Formula  Space group  Case  experiment  Method  Remark  Result
ordered InSe₀.₇₅S₀.₂₅  P3m1  neutral S vacancy (V(S)), 32-atom supercell, referenced to the pure elements  -  MACE-MPA-0+D3(BJ) (machine-learned potential)  -  energy of formation 2.74 eV
Al4As3Sb  Cm  neutral H interstitial, under +1.2% of biaxial strain in the (10-10) plane (on the ordered crystal's own axes), 32-atom cell, from the pure elements  -  DFT (PBEsol)  doubtful  energy of formation 1.33 eV
anti-CdI2-type dititanium monoxide (101̄0) surface  P3̄m1  d_slab = 15.3 Å  -  DFT (PBE)  -  D(E) averaged from about 0.2 eV below to about 0.2 eV above E_F 0.927 states/eV per atom
delta3-molybdenum mononitride  -  Sb at the Mo position (Sb(Mo)) (site 2 of 2), substituted fraction x = 1/16  -  DFT (PBEsol)  -  D(E) averaged from about 0.4 eV below to about 0.4 eV above E_F 0.476 states/eV per atom
elemental iron (Fe)  Fm3̄m  (001) slab, d_slab = 6.8 Å  Fe (Im-3m): mean surface energy 1.95 J/m² (in ultra high vacuum or helium)  MACE-MPA-0 (machine-learned potential)  -  γ_surf 2.27 J/m2
Nb₆AlSb  Pm3̄  Pb at the Al position (Pb(Al)), doped with 25% lead  -  DFT (PBE)  doubtful  D(E) averaged from about 0.4 eV below to about 0.4 eV above E_F 0.977 states/eV per atom
ordered In₀.₆Al₀.₄P₀.₂As₀.₈  R3m  -  -  SevenNet-0 (machine-learned potential)  -  enthalpy of formation -0.32 eV/atom
Pb₃Sn₂S₅ (010) surface  C2/m  d_slab = 5.8 Å  -  r2SCAN meta-GGA  -  E_vac − E_CBM 2.69 eV
WMo₂C₃  P6̄m2  neutral W vacancy (V(W)), 24-atom supercell, referenced to the pure elements  -  DFT (PBEsol)  -  energy of formation 6.33 eV
Y3Pd4  R-3  -  -  r2SCAN meta-GGA  -  unit-cell parameter a 13.20 Å; cell parameter along the c axis 5.726 Å
Ru2CoNiAl4  R-3m  neutral Al-on-Co antisite, 32-atom cell, from the pure elements  -  PET-OMat-S (machine-learned potential)  -  energy of formation 1.36 eV
V4GaS8  F-43m  (001) surface, 14.4 Å film  -  SevenNet-l3i5 (machine-learned potential)  -  γ_surf 0.28 J/m2
CsCl-type ScAg (110) surface  -  d_slab = 4.9 Å  -  DFT (PBE)  -  D(E) averaged from about 0.2 eV below to about 0.2 eV above E_F 1.263 states/eV per atom
defect chalcopyrite CdAl2Te4  I-4  -  -  RPBE+D3  -  atomic volume 32.8 Å3/atom
ordered GaSe₀.₅S₀.₅  P3m1  freestanding sheet, 2-layer slab  -  PBE+D3(BJ)  -  cleavage energy 0.31 J/m2
disodium selenide (Na₂Se)  -  slab model of the (110) surface, ≈10-Å-thick layer  -  HSE06@PBE  -  E_vac − E_CBM 2.41 eV
ordered SnPtS₁.₅Se₂.₅  Pm  -  -  rVV10  -  m_h* (harmonic average over directions) 0.370 m₀
MoGeSi (100) surface  I4mm  d_slab = 9.8 Å  -  DFT (PBEsol)  -  D(E) averaged from about 0.2 eV below to about 0.2 eV above E_F 0.567 states/eV per atom
C11b Hf₂Cu  -  -  volume 18.64 Å³/atom (diffraction)  DFT (PBEsol)  -  atomic volume 18.1 Å3/atom
LiGaAsI (112̄0) surface  R3m  d_slab = 6.2 Å  -  DFT (PBE)  -  average nearest-neighbor distance 2.565 Å; geometric slab thickness excluding atomic radii 4.717 Å; closest atom–atom distance 2.384 Å
Au₃AgIn  P3m1  neutral Au vacancy (V(Au)) (next to 2 Ag, 6 Au and 3 In), calculated in a cell of 30 atoms  -  vdW-DF-C09  doubtful  D(E) averaged from about 0.4 eV below to about 0.4 eV above E_F 0.375 states/eV per atom
ordered Mg₀.₅Cd₀.₅SnO₃  R3  neutral Cd vacancy (V(Cd)), calculated in a cell of 40 atoms  -  DFT (PBEsol)  -  net spin magnetic moment per cell 2 Bohr magnetons; largest atomic spin magnetic moment 0.237 Bohr magnetons
NbRu₂Ir  P4/mmm  neutral Ru vacancy (V(Ru)), 32-atom supercell, referenced to the pure elements  -  PET-OMAD-S (machine-learned potential)  -  energy of formation 2.24 eV
TaWSi₄  Cmmm  -  -  DFT (PBEsol)  -  enthalpy of formation -0.48 eV/atom